{"compound": "BaSnV2O8", "space_group": "P-3m1, no. 164", "method": "HSE12", "calculated lowest direct bandgap [eV]": 5.414}
{"compound": "GeIn2Te4", "space_group": "I-4", "method": "PBEsol", "ΔE_f [eV atom⁻¹]": -0.12}
{"compound": "Mg2V2O7", "space_group": "P-1", "system": "+1% uniaxial strain along [010]", "method": "r²SCAN", "atomic volume [A^3/atom]": 12.1, "expt.": "unstrained Mg2V2O7 (P-1): volume = 12.13 Å³/atom (diffraction)"}
{"compound": "TaCoTe2", "space_group": "P21/c", "system": "at 6 GPa", "method": "rev-vdW-DF2", "mean density of states in a window of roughly ±0.4 eV centred on E_F [states/eV per atom]": 0.735}
{"compound": "TaSn4S8Se2", "space_group": "P3m1, no. 156", "method": "r²SCAN+rVV10", "D_calc [g/cm³]": 5.172, "avg. NN distance r_NN [angstrom]": 2.569, "unit-cell edge length a [angstrom]": 3.635, "c [angstrom]": 30.03, "mean bond length between the Ta site and its 6 nearest neighbours [angstrom]": 2.573}
{"compound": "In2Al4N3Sb3", "space_group": "Cm", "method": "HSE06", "calculated VBM–CBM gap [eV]": 0.00}
{"compound": "Na2MnSnSe4", "space_group": "I-4, no. 82", "system": "under uniaxial strain of -1.2% in the [001] direction", "method": "PBEsol", "mean ε_trans [%]": 0.361}
{"compound": "Ba2Cu3O5", "space_group": "Cmmm, no. 65", "method": "PBEsol", "atomic volume [A^3/atom]": 14.6}
{"compound": "Rb2SBr4", "space_group": "I4/mmm, no. 139", "system": "applied [100]–[001] shear of +3%", "method": "HSE06", "avg. NN distance r_NN [angstrom]": 2.796, "minimum distance from Rb to its nearest neighbors [angstrom]": 3.540, "largest Rb–ligand distance in the first coordination shell [angstrom]": 3.615}
{"compound": "Rb2K2AuBr2Cl", "space_group": "P2/m, no. 10", "system": "biaxially strained by +3.6% in the (001) plane, cell otherwise fixed", "method": "HSE06", "calculated lowest direct bandgap [eV]": 3.744, "strain energy [meV/atom]": 7.730, "⟨σ_∥⟩ (tension positive) [GPa]": 0.868}
{"compound": "Li10SiP2Se12", "space_group": "P4_2mc, no. 105", "system": "under uniaxial strain of +0.5% in the [100] direction", "method": "PBEsol", "atomic volume [A^3/atom]": 21.7}
{"compound": "NiAg3", "space_group": "P4/nmm", "method": "PET-OMat-S (machine-learned potential)", "elastic constant C44 [GPa]": 43.38, "ν_H": 0.360, "polycrystalline longitudinal elastic wave velocity v_l [km/s]": 3.773, "speed of sound (shear waves, polycrystal) [km/s]": 1.765, "elastic-constant Debye temperature T_D [K]": 234.9}